crystal & symmetry & case & functional & remark & CBM effective mass [m_0] & observed \\
\hline
SnSiS4 & P2/m & - & DFT (LDA) & - & 0.27 & - \\
ScNbO4 & Cmmm & - & DFT (PBEsol) & - & 0.82 & - \\
MnSiCO & Cm & -0.75% biaxial strain in the (001) plane & revTPSS & - & 1.28 & - \\
BaPbSn2O6 & P4/mmm & -3% uniaxial strain along [110] & DFT (PBE) & - & 0.21 & - \\
AlBN2 & Pmc21 & +1% uniaxial strain along [100] & DFT (LDA) & - & 0.67 & - \\
CaCo2O4 & Pmmn & - & DFT (PBE) & doubtful & 1.17 & - \\
LaYAl2O6 & P4/mmm & - & LAK & - & 0.53 & - \\
Sc5InN6 & P2/m & +1.6% biaxial strain in the (001) plane & DFT (PBE) & - & 0.29 & - \\
Sn2GeSi7 & Cm & -1% biaxial strain in the (010) plane & GLLB-SC & doubtful & 0.27 & - \\
beta-Si3N4 & - & +0.75% biaxial strain in the (0001) plane & GFN1-xTB (tight binding) & - & 1.24 & Si3N4 (amorphous): electron mass = 0.5 m_e (film, approximate value) \\
NaSrIn3P4 & P-43m & - & r2SCAN+D3(BJ) & - & 0.09 & - \\
Cd6ZnSTe6 & Cm & +1% biaxial strain in the (100) plane & DFT (PBEsol) & - & 0.06 & - \\
TiCl4 & P2/c & on the lattice of HfCl4 & PBE+D3(BJ) & doubtful & 6.38 & - \\
Ca2TiSnO6 & P4mm & - & DFT (r2SCAN) & - & 0.72 & - \\
HfGeO4 & P-421m & - & revTPSS & - & 0.38 & - \\
orthorhombic LaTaO4 & - & +3% shear strain between [100] and [010] & DFT (PBEsol) & - & 1.48 & - \\
GaAlPAs & P3m1 & -0.5% biaxial strain in the (0001) plane & GLLB-SC & - & 0.34 & - \\
Y6ScInN8 & P2/m & - & DFT (PBE) & - & 0.24 & - \\
ferroelectric orthorhombic HfO2 & - & -1.6% uniaxial strain along [010] & rev-vdW-DF2 & doubtful & 1.33 & - \\
InGa3Se2S2 & P3m1 & at 1 GPa & PBE+D3(BJ) & - & 0.14 & - \\
SnBr4 & P21/c & at 4 GPa & r2SCAN+D3(BJ) & - & 0.50 & - \\
Ge3N4 & P31c & +1% biaxial strain in the (0001) plane & DFT (LDA) & - & 0.26 & - \\
HfZrSi2Se8 & C222 & - & DFT (PBEsol) & - & 0.51 & - \\
WZ InP & - & +4.5% uniaxial strain along [0001], other dimensions held & DFT (PBEsol) & doubtful: the gap is so narrow that the bands may be inverted & 0.03 & InP (P63mc): electron mass = 0.078 m_e (nanostructure, along c, magneto-photoluminescence up to 29 T) \\
W3TeO12 & Pmm2 & - & DFT (PBEsol) & doubtful & 0.58 & - \\
SrPbTi2O6 & Amm2 & - & DFT (PBEsol) & doubtful & 0.75 & - \\
WMo3S7Se & P3m1 & - & r2SCAN+rVV10 & - & 0.64 & - \\
In2VPO8 & Amm2 & - & DFT (r2SCAN) & - & 0.59 & - \\
InSbSe2Te & R3m & - & DFT (PBEsol) & doubtful: the gap is so narrow that the bands may be inverted & 0.19 & - \\
LaFeAl2O6 & R32 & - & DFT (PBE) & not the ground state & 1.78 & - \\
Zn4SnSe4Te & R3m & - & DFT (PBE) & - & 0.14 & - \\
ZnGaAlO4 & R3m & - & DFT (PBEsol) & - & 0.27 & - \\